SnSi3C2Ge2 (Pmm2); PBEsol; average DOS within approximately ±0.2 eV of the Fermi level 0.212 states/eV per atom
Pb2CoZnS4 (P4/mmm); HSEsol; net magnetic moment μ 0.1 Bohr magnetons per atom
WMoN2 (P-3m1), -2% (11-20) biaxial strain; revPBE; average DOS within approximately ±0.2 eV of the Fermi level 0.419 states/eV per atom; mean Fermi velocity ⟨vF⟩ 7.510 10⁵ m/s
HfSnO4 (P2/c), -3.6% (010) biaxial strain; PBE (remark: doubtful); hole effective mass (harmonic mean over directions) 3.106 m_0
AgCd (Pm-3m); PBE; V/N 20 A^3/atom; vs experiment: volume = 18.46 Å³/atom (diffraction)
fcc silver; PBE; mean Fermi velocity ⟨vF⟩ 13.93 10⁵ m/s; Hill-averaged shear modulus GH 27.43 GPa; aggregate Young's modulus Y (VRH) 74.76 GPa; elastic stiffness constant C11 110.6 GPa; elastic stiffness constant C12 81.01 GPa; elastic stiffness constant C44 41.42 GPa; vs experiment: shear modulus = 30 GPa (bulk), Young's modulus = 83 GPa (bulk reference value), C11 = 124 GPa (fcc, 298 K), C12 = 91.5 GPa (single crystal, 293 K, ultrasonic), C44 = 46 GPa (single crystal, 300 K)
Ga2BAsSb2 (Imm2); PBE; average DOS within approximately ±0.2 eV of the Fermi level 0.082 states/eV per atom
MoGeSi (P4/mmm), +1.5% (001) biaxial strain; PBE; calculated bandgap 0.0 eV
BaTeF6 (Fdd2), +2% uniaxial strain along [010]; r2SCAN; lattice constant a 15.04 Å; lattice constant b 15.51 Å; c-axis lattice parameter 8.848 Å; density ρ 4.879 g/cm3; average nearest-neighbor distance ⟨dNN⟩ 2.125 Å; minimum first-shell distance around Ba 2.614 Å; vs experiment: BaTeF6 (Fdd2): a = 15.059, b = 15.206, c = 9.005 Å (diffraction, on the paper's own axes)
aluminum oxide (Al2O3) (R3m), +1.5% (0001) biaxial strain; rigid-ion Morse (force field) (remark: without LO-TO splitting); top zone-centre optical mode 872 cm^-1; vs experiment: unstrained Al2O3 (corundum, R-3c): highest zone-centre phonon = 751 cm⁻¹ (ceramic, Raman backscattering)
CrFeBr6, sheet; revPBE (remark: not the ground state); IP 6.3 eV
Li6CdO4 (P42/nmc); HSE06; calculated minimum vertical band gap 4.293 eV
Sb (Pm-3m); r2SCAN+D3(BJ); average DOS within approximately ±0.2 eV of the Fermi level 0.442 states/eV per atom; mean Fermi velocity ⟨vF⟩ 16.52 10⁵ m/s
Ti3Pd4NiSi8 (Pm), -1.5% [100] uniaxial strain, lateral dimensions fixed; PBE; calculated bandgap 0.0 eV
HgZn2In (F-43m); PET-OMat-S (machine-learned potential); lowest optical-branch frequency at the BZ center (negative for an imaginary mode) 56.03 cm^-1
boron nitride (BN) (P-6m2), ε_[11-20] = -1%, uniaxial; rev-vdW-DF2 (remark: without LO-TO splitting); top zone-centre optical mode 1373 cm^-1; vs experiment: unstrained BN (hexagonal, AA' stacking, P63/mmc): highest zone-centre phonon = 1366 cm⁻¹ (Raman spectroscopy)
TaSnS2Se2, 2D sheet; PBE; work function 5.4 eV
IrCoGe (P63/mmc), at 12 GPa; PET-MAD-S 1.6 (machine-learned potential); V/N 12 A^3/atom
LaScO3 (P21/m); PBE (remark: doubtful: it includes the strain energy of another functional's geometry); formation energy -3.5 eV/atom
V2MoRu (Fm-3m), at 3 GPa; MACE-MPA-0 (machine-learned potential); V/N 14 A^3/atom
LiIrGa2 (Fm-3m), +3% (001) biaxial strain; vdW-DF-C09; average DOS within approximately ±0.2 eV of the Fermi level 0.403 states/eV per atom; mean Fermi velocity ⟨vF⟩ 7.801 10⁵ m/s
Nb2O5 (Cmmm), +1% uniaxial strain along [001]; PET-OMAD-S (machine-learned potential); V/N 14 A^3/atom; vs experiment: unstrained Nb2O5 (C2/c): volume = 11.91 Å³/atom (diffraction)
SrBi3 (Pm-3m); PET-MAD-S 1.6 (machine-learned potential); Hill-averaged shear modulus GH 9.41 GPa; aggregate Young's modulus Y (VRH) 26.42 GPa; elastic stiffness constant C11 51.17 GPa; elastic stiffness constant C12 42.81 GPa; elastic stiffness constant C44 16.06 GPa; ν_VRH 0.403
Rb2Mn3O7 (P-421m); r2SCAN; highest spin magnetic moment among all atomic sites 4.330 Bohr magnetons
SnSi5 (P3m1), in the GeSi5 lattice; PBEsol; K0 110 GPa
lanthanum stannate (La2Sn2O7) (Fd-3m), biaxially strained by -4.5% in the (001) plane, cell otherwise fixed; PET-MAD-S 1.6+D3(BJ) (machine-learned potential); elastic strain energy 73.73 meV/atom; average of the two in-plane principal stresses (tension taken as positive) -20.98 GPa
Co3PtGeSi3 (R3), +1.2% (0001) biaxial strain; RPBE; calculated bandgap 0.0 eV
CaIn (Pm-3m); PBEsol; V/N 27 A^3/atom
HfSi2O6 (C222), +3.6% shear, axes [100] and [010]; LDA (remark: doubtful); hole effective mass (harmonic mean over directions) 1.931 m_0
Mg6LuSc (P-6m2); PBEsol; formation energy 0.0 eV/atom
Co3NiCu3Zn (P-6m2), at 2 GPa; PW91; average DOS within approximately ±0.2 eV of the Fermi level 0.811 states/eV per atom; spin polarization near the Fermi level -53.09 %; highest spin magnetic moment among all atomic sites 1.514 Bohr magnetons
CdHgTe2 (R3m); r2SCAN (remark: without LO-TO splitting); top zone-centre optical mode 140 cm^-1